SevenNet-0 (machine-learned potential) run on BaLaAlO4 in Imma, orthorhombic (remark: without LO-TO splitting) finished: highest-frequency Γ mode without LO–TO splitting = 560 cm^-1
DFT-PBEsol run on KSmS2 in R-3m, rhombohedral finished: lattice parameter a = 4.108 Å, unit-cell edge length c = 21.57 Å, density = 4.008 g/cm^3, average nearest-neighbor distance = 2.887 Å; vs experiment: a = 4.117 Å (single crystal, single-crystal X-ray diffraction)
PET-OMat-S (machine-learned potential) run on VRuCoCd in P4mm, tetragonal finished: V/N = 14.4 Å³/atom
SevenNet-0 (machine-learned potential) run on NaYSSe in R3m, rhombohedral finished: E_form = -1.79 eV atom⁻¹